r2SCANh run on CdTl2As2Te5 (space group P3m1, #156) finished: calculated minimum direct band gap = 0.94 eV, density ρ = 6.84 g/cm3
DFT-PBE run on CrCaC2 (space group P63/mmc, #194), wavelength: 633, thickness: 10 finished: C*ab = 10, solar absorptance of a flat surface = 54 %, light transmittance τv of a layer of thickness 10 nm under daylight illumination = 42 %, bandwidth of hyperbolic dispersion = 0.16 eV, absolute reflectance anisotropy between polarizations at 633 nm = 14 points
hybrid DFT (HSE06) run on RbScO2 (space group I-42d) finished: calculated band gap Eg = 4.99 eV
time-dependent LDA run on elpasolite LaLiCs2Cl6 finished: main peak position of the TDDFT energy-loss function = 22.8 eV
r2SCAN+D4 run on NbGaOCl5 (space group P-1, #2) finished: average volume per atom = 27.4 Å3/atom
DFT (r2SCAN) run on UFeB2 (space group Pnma) finished: modulus of rigidity = 91.7 GPa, Young's modulus (Y) = 229 GPa
HSE06, changed by as much as spin-orbit coupling changes PBE's run on PtAs2 (space group Pa-3, #205), gap: HSE06, wavelength: 589, thickness: 500 finished: calculated Eg^SOC = 0.64 eV; vs measured: band gap 0.8 eV (thermal gap)
hybrid DFT (HSE06) run on InCsO2 (space group I-42d, #122) finished: calculated minimum direct band gap = 3.41 eV
r2SCAN+rVV10 run on BiGaCs2H2 (space group Imm2, #44) finished: magnetic moment = 0.00 μB per atom
G₀W₀@r2SCAN run on Li3AsSe4 (space group I-42m, #121) finished: lowest direct Eg^QP (G0W0 from r2SCAN) = 3.08 eV, energy of the minimum direct gap above Eg in r²SCAN-based G₀W₀ = 0.00 eV
PBEsol, at 300 K with vibrations run on RuLaGeSi2 (space group I4mm, #107) finished: V(300 K) from PBEsol including phonons = 18.44 Å3/atom
strained cells' stresses (r2SCAN+rVV10) run on PtRb2Se2 (space group Immm, #71), temperature: 300, bands: hse06, carriers: holes, doping: 19 finished: longitudinal modulus used as AMSET input = 58 GPa
DFT (r2SCAN) run on La3O3(BO3) (space group Cmc21) finished: average volume per atom = 15.1 Å3/atom
DFT (r2SCAN) run on NbTlO4 (space group C2/c, #15) finished: average volume per atom = 12.4 Å3/atom
a learned potential, Reuss's bound at 300 K, on a structure that the potential relaxed and DFT didn't run on NiAs-type VP finished: Reuss bulk modulus at 300 K from a machine-learning interatomic potential = 152.3 GPa
a learned potential, harmonic, on a structure that the potential relaxed and DFT didn't run on NaNbH6Si2O10 (space group C2) finished: MLIP-predicted lowest ω_opt(Γ) (< 0 if imaginary) = -46 cm-1, ML-potential frequency of the top Gamma-point phonon excluding the LO shift = 3791 cm-1, lowest phonon frequency at cell-doubling wavevectors from a machine-learning potential (negative if imaginary) = -43 cm-1, wavenumber of the largest imaginary mode from a machine-learned force field (written as negative, 0 if absent) = -46 cm-1, upper limit of the phonon spectrum predicted by an ML potential = 3794 cm-1
DFT (r2SCAN) run on InMgLi (space group Pnma, #62) finished: bandwidth of hyperbolic dispersion = 0.00 eV, C*ab = 2, L* = 88, a* value = -1, CIE b* = -2, minimum plasma energy over polarizations = 2.65 eV
PBEsol's bands and phonons, by Fröhlich's formula run on rock-salt CsH finished: larger of the electron and hole Fröhlich coupling constants = 2.1
DFT (r2SCAN) run on RuTcTa2 (space group Fm-3m, #225) finished: magnetic moment = 0.00 μB per atom
DFT (r2SCAN) run on PbScO2F (space group P4/mmm) finished: average volume per atom = 13.8 Å3/atom
DFT (r2SCAN) run on Al5AgLi2 (space group P4/mmm, #123) finished: magnetic moment = 0.00 μB per atom
a calculation of effective masses (r2SCAN on HSE06's structure, without spin-orbit coupling) run on SnGeO4 (space group Cmmm) finished: average hole effective mass = 1.50 m_0, electron density-of-states effective mass = 0.23 m_0, m*e along the lightest axis = 0.21 m_0, largest principal value of the conduction-band effective mass tensor = 0.27 m_0, interband spacing to the next-higher band at the electron band edge = 4.69 eV, valence-band DOS effective mass = 1.45 m_0
r2SCAN+rVV10 run on 3R-Nb2CS2 finished: average volume per atom = 16.0 Å3/atom; vs measured: volume 15.76 Å³/atom (diffraction)
r2SCAN+rVV10 run on ScLa3Sb3 (space group I4/mmm, #139) finished: average volume per atom = 32.5 Å3/atom
HSE06+D3 run on In2HgSe4 (space group C2/m, #12) finished: formation energy from the elements = -0.54 eV/atom
r2SCAN+rVV10 run on clinopyroxene MgGeO3 (space group C2/c) finished: density ρ = 4.47 g/cm3, energy relative to competing phases = 3 meV atom⁻¹, cohesive energy = 5.29 eV/atom; vs measured: MgGeO3 (ilmenite, R-3): density 4.97 g/cm³
r2SCAN+U run on InNi2SbO6 (space group R3, #146) finished: conduction-band effective mass = 0.31 m_0
hybrid DFT (HSE06) run on OsSbP (space group Pmn21, #31) finished: calculated minimum direct band gap = 1.62 eV
isotropic Eliashberg theory in PBEsol run on SrPtTl2 (space group Cmcm) finished: superconducting transition temperature from isotropic Eliashberg theory = 0.5 K
DFT (r2SCAN) run on BeIrOsB2 (space group P4/nmm, #129) finished: average volume per atom = 9.8 Å3/atom
DFT-PBEsol run on IrP (space group P21/c) finished: magnetic moment = 0.00 μB per atom
DFT (r2SCAN) run on CuScH (space group P4/nmm, #129) finished: r2SCAN resistivity of a square wire of width 8 nm at 300 K = 22.6 μΩ-cm